With MACE-MPA-0+D3(BJ) (machine-learned potential), we obtain for SnSiO4 (I41/a) an atomic volume of 9.9 Å³/atom.
With GGA-PBEsol, we obtain for Au2WTaZr4 (Pmma) (2 + 2 superlattice) an atomic volume of 19.1 Å³/atom.
With HSE, we obtain for NiY (P63/mmc) an atomic volume of 20.8 Å³/atom. In experiments on NiY (Pnma), the volume is 20.34 Å³/atom (diffraction).
With PET-OMAD-S (machine-learned potential), we obtain for NbInO4 (Cmcm) an atomic volume of 14.8 Å³/atom. Measurements on NbInO4 (P2/c) find a volume of 11.96 Å³/atom (diffraction).